First-principles data

CsZnBiF6 (P312), -0.5% biaxial strain in the (10-10) plane by r²SCAN → E_strained − E_unstrained 0.070 meV per atom, mean biaxial stress (tension positive) -0.107 GPa
In3 Mg1 (I4/mmm, No. 139), on the lattice of TiIn3 by PET-OMAD-S (machine-learned potential) (remark: without LO-TO splitting) → highest Γ-point phonon frequency 233 cm⁻¹
B2 Ni1 Y1 (Amm2, No. 38), +0.75% uniaxial strain along [100] by r²SCAN → longest center-to-vertex distance in the Y coordination polyhedron 3.144 Å, mean strain normal to the load axis -0.124 %
LiBiF4 (I41/amd) by SevenNet-l3i5 (machine-learned potential) → V/N 13.6 A^3/atom; vs measured: LiBiF4 (I41/a): volume = 13.25 Å³/atom (diffraction)